Computed values

- ordered GaP0.2As0.4Sb0.4 (space group R3m): HSE (remark: doubtful: it includes the strain energy of another functional's geometry) formation energy from the elements -0.3 eV/atom
- MgTiCu2 (space group Fm-3m): HSE formation energy from the elements 0.0 eV/atom
- CuRbCs4O2Se (space group P4/mmm): MACE-MPA-0 (machine-learned potential) formation energy from the elements -1.1 eV/atom
- SiSe2 (space group I-42d): RPA@r²SCAN formation energy from the elements -0.5 eV/atom [observed: SiSe2 (Ibam): formation enthalpy -180 kJ/mol (298 K, thermochemical tables)]
- GaIn2BSbP3 (space group Pmm2): r²SCAN formation energy from the elements -0.1 eV/atom
- ordered Mg0.4Zn0.6S0.8Se0.2 (space group I-4m2): GGA-PBEsol formation energy from the elements -1.0 eV/atom
- Mn3CoB2 (space group Fmm2): GGA-PBEsol formation energy from the elements -0.4 eV/atom
- PtIr2Zr (space group P4/mmm): GGA-PBEsol formation energy from the elements -0.8 eV/atom
- La2YLuPSbBi2 (space group Pm): HSE formation energy from the elements -1.3 eV/atom
- ordered In0.25Al0.75As0.5Sb0.5 (space group Pm): DFT-LDA formation energy from the elements -0.2 eV/atom
- Hg2Be4S3Se3 (space group P3m1): r²SCAN formation energy from the elements -0.7 eV/atom
- TaZrAs2 (space group P-6m2): PET-OMat-S (machine-learned potential) formation energy from the elements -0.7 eV/atom
- PdAuZrMg (space group F-43m): r²SCAN+SOC formation energy from the elements -0.7 eV/atom
- HgPdF6 (space group R-3): RPA@r²SCAN formation energy from the elements -1.3 eV/atom
- Ag2InF5 (space group Immm): GGA-PBEsol formation energy from the elements -1.7 eV/atom
- Pt2HfTe6 (space group R-3): rVV10 formation energy from the elements -0.4 eV/atom
- GaCs4Br5 (space group I4): LAK (remark: doubtful: it includes the strain energy of another functional's geometry) formation energy from the elements -1.9 eV/atom
- kesterite ZnAg2SiS4: MS0 (remark: doubtful: it includes the strain energy of another functional's geometry) formation energy from the elements -0.5 eV/atom
- GePdNi2Si2 (space group P4mm): SCAN formation energy from the elements -0.3 eV/atom
- Zn6GeO8 (space group Fm-3m): r²SCAN+D3(BJ)-ATM formation energy from the elements -1.6 eV/atom
- ordered Zn1.5Cd0.5OSe (space group C2): r²SCAN formation energy from the elements -1.1 eV/atom
- Al3Zn2NiY3 (space group P-62m): MACE-MPA-0 (machine-learned potential) formation energy from the elements -0.5 eV/atom
- zircon-type ScPO4 (space group I41/amd): r²SCAN formation energy from the elements -3.2 eV/atom
- YLiI4 (space group C2/m): GAM (remark: doubtful: it includes the strain energy of another functional's geometry) formation energy from the elements -1.3 eV/atom